PBE predicts that GeSi3O8 in Cmmm has a calculated maximum gap around the Fermi energy of 3.552 eV and a calculated ε(lowest unoccupied) − ε(highest occupied) of 3.552 eV.

PBE+D3(BJ) gives a two-dimensional (2D) nanosheet of GaIn3Se4 in Pm (2-layer) an average electron effective mass of 0.15 m_e.

r2SCAN predicts that the (100) surface of BaCdSbF in P4/nmm (9.1 Å film) has an ionization energy of 3.21 eV.

LDA predicts that a two-dimensional (2D) nanosheet of ZnTa2S4 in P-3m1 (2-layer) has a cleavage energy Ecl of 0.32 J m-2.

PBE gives an In atom occupying a Ti lattice site in RuTiO4 in Cmmm (sublattice concentration 1/4) (remark: doubtful) a DOS within ~0.4 eV of EF of 0.487 states/eV per atom, a degree of spin polarisation around EF of -6.61 %, a cell spin magnetic moment of 0.336 μB and a largest on-site spin moment of 0.823 μB.

PBE predicts that V2NbTaO10 in Pm has an average electron effective mass of 1.34 m_e.

HSE06 gives a (10-10)-oriented WZ InP surface (t_film = 14.4 Å) a calculated smallest direct gap of 1.721 eV. Experiment gives InP (P63mc) a band gap of 1.42 eV (nanostructure, 300 K, photoluminescence).

PBE+D3(BJ) predicts that a two-dimensional (2D) nanosheet of SnTiF8 in Cmmm (2-layer) has an average nearest-neighbour interatomic distance of 1.890 Å, a z_max − z_min of the atomic positions of 7.907 Å and an average interlayer distance d of 4.127 Å.

PBEsol gives As substituting for Se (next to 3 Hf) in a sheet of Hf3VSe8 (4.17% As) a DOS within ~0.4 eV of EF of 0.378 states/eV per atom, a degree of spin polarisation around EF of 54.32 %, a cell spin magnetic moment of 2.767 μB and a largest on-site spin moment of 1.065 μB.

r²SCAN+D3(BJ) gives a neutral N vacancy (site 2 of 6) in InGa2Al3N6 in Cm (36-atom cell, from the pure elements) (remark: doubtful: it includes the strain energy of another functional's geometry) a formation energy of 5.10 eV.

LDA gives a (11-20)-oriented PtK2C2 surface in P-3m1 (t_film = 5.1 Å) an ionization energy of 1.27 eV.

PBE predicts that AlInN2 in Cm (remark: doubtful) has a harmonic average of the effective mass of holes over crystal directions of 0.494 m_e.

optB86b-vdW gives a two-dimensional (2D) nanosheet of 2H-WTe2 (3-layer) a calculated electronic band gap of 0.93 eV. In experiments on WTe2 (Pmn21), the band gap is 0.07 eV (nanostructure, 1 layer, micro-focus laser ARPES at 30-40 K).

PBEsol gives the (11-20) surface of Ga2Al2As3Sb in R3m (8.2 Å film) an ionization energy of 5.01 eV.

PBE predicts that a (1 0 0)-oriented MnP-type MoAs surface (t_film = 12.1 Å) has an average nearest-neighbour interatomic distance of 2.551 Å, a geometric slab thickness excluding atomic radii of 11.17 Å and a shortest interatomic distance of 2.509 Å.

PBE predicts that Ta3ZrSi2Ge2 in Fmmm has a mass per unit volume of 10.21 g/cc, an average nearest-neighbour interatomic distance of 2.654 Å, an a of 7.305 Å, a b-axis lattice constant of 7.704 Å, a cell parameter along the c axis of 9.654 Å and an average bond length from Zr to its 4 closest atoms of 2.654 Å.

r²SCAN+rVV10 gives Pd2CaAs2 in I4/mmm a DOS within ~0.2 eV of EF of 0.364 states/eV per atom.

LDA gives W2NbS6 in Cm (remark: doubtful: it includes the strain energy of another functional's geometry) a formation energy of -1.07 eV atom⁻¹.

r2SCAN predicts that a (0001) film of Li (about 10 Å thick, with Sc for the outermost Li) has a DOS within ~0.2 eV of EF of 1.215 states/eV per atom.

PBEsol predicts that Ba2HF3 in R3m has an a of 4.369 Å and a cell parameter along the c axis of 21.38 Å.

PBE gives O substituting for N in GaAlNP in P3m1 (1 in 9) an a of 3.519 Å, a cell parameter along the c axis of 5.834 Å, an average distance from the impurity site to the 4 nearest atoms of 2.157 Å and a relative change in volume per atom of 1.209 %.

PBEsol predicts that MoH in P4_2/mmc has a DOS within ~0.4 eV of EF of 0.550 states/eV per atom.

RPBE predicts that ZrTiSi2 in Pmc21 has a DOS within ~0.2 eV of EF of 0.304 states/eV per atom.

PBE gives neutral Cu on the Co site in CoCuLi4O4 in P2/m (40-atom host supercell, chemical potentials taken from the elemental phases) (remark: doubtful) a formation energy of 0.33 eV.